Simulation summary

Measurements on TiO2 (P42/mnm) at ambient pressure find a volume of 10.39 Å³/atom (diffraction). When TiO₂ [P4₂/nmc, #137] (under 2 GPa) is calculated with PBE, the cell volume per atom is 10.0 A^3/atom. As measured, Li2AuGa (F-43m) has a volume of 14.81 Å³/atom (diffraction). We ran optB88-vdW on Li2AuGa [F-43m] and found that its cell volume per atom is 15.2 A^3/atom. We ran PET-MAD-S 1.6 (machine-learned potential) on WCoP [Pnma, #62] (under 6 GPa) and found that its cell volume per atom is 11.7 A^3/atom. We ran MACE-MPA-0 (machine-learned potential) on GeSb2Te4 [I-4m2] (at 2 GPa) and found that its cell volume per atom is 30.6 A^3/atom.